[r2SCAN] Fe₂Co₁₃ in C2/m: ΔEf = -0.1 eV per atom
[r2SCAN+rVV10] AgCu2GeTe4 in I-42m, (103) surface: γ_surf = 0.5 J/m^2
[r2SCAN] Hf₃TaN₂ in P6₃/mmc: total magnetic moment per atom = 0.0 μB/atom
[r2SCAN] Sr3In4O9 in R32, (10-17) surface: γ_surf = 1.0 J/m^2
[r2SCAN] PbCu₁₆Cd₇Si₈Se₂₄S₈ (001) surface in Cm: γ_surf = 0.5 J/m^2
[r2SCAN] double perovskite Sr₂LuBiO₆: density = 7.50 g/cm3, decomposition energy ΔEd (compound minus competing phases) = -55 meV atom⁻¹, cohesive energy = 5.40 eV per atom
[r2SCAN] SrCu₂GeS₄ in P3₂21: static k value = 11
[r2SCAN] SrZr₃O in Cmcm: average volume per atom = 24 Å³ per atom
[r2SCAN+rVV10] Ba₂NiRh in R3m (remark: the magnetic order is undecided): total magnetic moment per atom = 0.2 μB/atom
[r2SCAN] Mg₄Te₃S in Pmm2: ε∞ (r2SCAN) = 4.78
[r2SCAN] CsCd₄As₃ in P4/mmm: ε∞ (r2SCAN) = 10.84
[r2SCAN+D4] HoSeBr in Pmmn, (001) surface: γ_surf = 0.1 J/m^2
[r2SCAN] Ti₂Si₂O₇ (31-1) surface in C2/m: γ_surf = 1.3 J/m^2
[r2SCAN] Sc₁₁Rh₄Al₉ in Cmmm: K0 = 93 GPa
[r2SCAN] CaMgF4 in C2/c, (110) surface: γ_surf = 0.7 J/m^2
[fully quasi-harmonic phonons in HSE06 (with r2SCAN's k-mesh correction)] α-Ga2O3 in R-3c: average linear thermal expansion coefficient at room temperature (HSE06, full QHA) = 7.2 ppm/K [expt.: linear thermal expansion coefficient = 9.347 10⁻⁶/K (along c, 273 K, constant)]